DFT results

With HSE06 hybrid DFT, we obtain for Sr3Ti2VO9(100) surface (C2/m) (a half layer of O termination above SrTi, from the bulk band edges) a valence band maximum below the vacuum level of 6.55 eV. Measurements on Sn3N4 (Fd-3m) find an ionisation energy of 5.9 eV (film). Calculations on the (100) surface of spinel Sn3N4 (Fd-3m) (ending in half a plane of Sn over 2 N, from the bulk band edges) with r2SCAN meta-GGA yield a valence band maximum below the vacuum level of 5.84 eV. Calculations on the (110) surface of HgCdS2 (Pna21) (ending in CdS over CdS, from the bulk band edges) with HSE06 hybrid DFT yield a valence band maximum below the vacuum level of 6.26 eV. With r2SCAN+U, we obtain for MgV2O4(110) surface (I41/a) (a half layer of Mg termination above V2O4, pattern: 1 of 2 that end so, from the bulk band edges) a valence band maximum below the vacuum level of 4.19 eV. With r2SCAN meta-GGA, we obtain for Eu2GeB2O8(100) surface (Pbcn) (O termination above B, from the bulk band edges) a valence band maximum below the vacuum level of 6.67 eV. With r2SCAN meta-GGA, we obtain for wurtzite-derived beta-copper(I) gallium oxide(010) surface (O termination above CuGa, from the bulk band edges) a valence band maximum below the vacuum level of 5.68 eV. Calculations on MgCoP4O12(001) surface (C2/c) (O termination above O and O, from the bulk band edges) with r2SCAN+U yield a valence band maximum below the vacuum level of 8.67 eV. With HSE06 hybrid DFT, we obtain for Ca3SiN3F(001) surface (C2/c) (CaF termination above N, from the bulk band edges) (remark: The ionisation energy lies outside the usual range, so it may be wrong) a valence band maximum below the vacuum level of 1.85 eV. With r2SCAN+rVV10, we obtain for the (001) surface of BaAg4Te3 (P4/mmm) (ending in half a plane of Ba over Te, from the bulk band edges) a valence band maximum below the vacuum level of 1.93 eV. Calculations on Ba6Ni5O15(01-12) surface (R32) (O (out of BaO) termination above O, Ni, O, 2 Ba (out of Ba2O) and 2 O, from the bulk band edges) with r2SCAN+U yield a valence band maximum below the vacuum level of 5.00 eV. With r2SCAN meta-GGA, we obtain for La11Mn3C18(0001) surface (R-3) (La termination above La9Mn3C18, from the bulk band edges) a valence band maximum below the vacuum level of 3.14 eV. With HSE06 hybrid DFT, we obtain for the (010) surface of BaLaCuO3 (Cmcm) (ending in Ba over CuO2, from the bulk band edges) a valence band maximum below the vacuum level of 3.46 eV. With HSE06 hybrid DFT, we obtain for a (001) slab of Ca2MnAl2Si3O12(OH) (P21/m) (a half layer of Al termination above CaO, from the bulk band edges) a valence band maximum below the vacuum level of 6.78 eV. With r2SCAN+rVV10, we obtain for the (11-20) surface of Cd2SeS (P3m1) (ending in Cd2SeS over Cd2SeS, from the bulk band edges) a valence band maximum below the vacuum level of 5.99 eV. With HSE06 hybrid DFT, we obtain for GdBiO4(001) surface (P21/c) (O termination above GdO, from the bulk band edges) a valence band maximum below the vacuum level of 7.25 eV. With r2SCAN meta-GGA, we obtain for La2MgZnSe5(010) surface (Cmc21) (Se termination above Se, from the bulk band edges) a valence band maximum below the vacuum level of 5.94 eV.